Simulation summary

Compound; Symmetry; Theory; Cell volume per atom [Å³/atom]; expt.
mullite-type Al₅O₆(BO₃); -; DFT-r2SCAN; 11; volume = 10.91 Å³/atom (diffraction)
monoclinic K₂ThO₃; C2/c; r2SCAN+rVV10; 18; -